Calculated properties

Ga₂Sr₃O₆ (I4/mmm, #139)
functional: PBE0
average volume per atom: 13.6 A^3/atom

Mg₄TeSe₃ (P4̄3m, #215)
functional: HSE06
average volume per atom: 28.1 A^3/atom

Mg₅Pr₄Ge₆ (Cmc2₁, #36)
functional: r2SCAN
average volume per atom: 23.9 A^3/atom

Cr₂PtO₈ (C2/m, #12)
functional: r²SCAN+D4
average volume per atom: 12.8 A^3/atom

Ti₂BiNaO₆ (R3, #146)
functional: r2SCAN
average volume per atom: 11.8 A^3/atom

Sn₂Rh₃Tb (P3̄m1, #164)
functional: PBEsol
average volume per atom: 17.6 A^3/atom

Sn₂Ag₃ (Pnma, #62)
functional: r²SCAN+rVV10
average volume per atom: 20.8 A^3/atom

GaReV₆ (Pm3̄, #200)
functional: r2SCAN
average volume per atom: 13.5 A^3/atom

K₂Cs₂TeO₅ (P4₂/mnm, #136)
functional: r2SCAN
average volume per atom: 20.3 A^3/atom
experiment: volume 20.13 Å³/atom (diffraction)

Nb₂HfScC₄ (R3m, #160)
functional: r2SCAN
average volume per atom: 11.8 A^3/atom

Rh₃Sc₂Ca (P4/mmm, #123)
functional: r2SCAN
average volume per atom: 17.5 A^3/atom

In₂Eu₂Ca₂N (I4₁/amd, #141)
functional: r2SCAN
average volume per atom: 25.8 A^3/atom

NiMg₅Nd (Cmcm, #63)
functional: r2SCAN
average volume per atom: 21.8 A^3/atom
experiment: volume 22.02 Å³/atom (293 K, diffraction)

AlGaBaS₄ (Fddd, #70)
functional: r²SCAN+rVV10
average volume per atom: 25.2 A^3/atom

VMn₂O₅ (Pnma, #62)
functional: r²SCAN+rVV10
average volume per atom: 11.9 A^3/atom

Re₅Y₁₂C₁₅ (P6̄2m, #189)
functional: r2SCAN
average volume per atom: 15.9 A^3/atom

WGe₂ (Pnma, #62)
functional: r2SCAN
average volume per atom: 15.7 A^3/atom

ZnCN₂ (I4̄m2, #119)
functional: r²SCAN+rVV10
average volume per atom: 12.8 A^3/atom
experiment: ZnCN2 (I-42d): volume 13.16 Å³/atom (293 K, diffraction)

KAsClF3 (Pbca)
functional: r2SCAN
average volume per atom: 19.3 A^3/atom

Nb₂TiZnO₈ (C2/c, #15)
functional: r2SCAN
average volume per atom: 11.1 A^3/atom

Mo₂GaLiO₈ (P1̄, #2)
functional: r2SCAN
average volume per atom: 13.0 A^3/atom
experiment: volume 12.93 Å³/atom (293 K, diffraction)

Zn₅MnZr₆ (Immm, #71)
functional: r2SCAN
average volume per atom: 18.0 A^3/atom

Li3TaO4 (P2/c)
functional: r2SCAN
average volume per atom: 9.3 A^3/atom
experiment: Li3TaO4 (C2/c): volume 9.43 Å³/atom (293 K, diffraction)

Zn₆Rh₅Mn (Immm, #71)
functional: r2SCAN
average volume per atom: 13.5 A^3/atom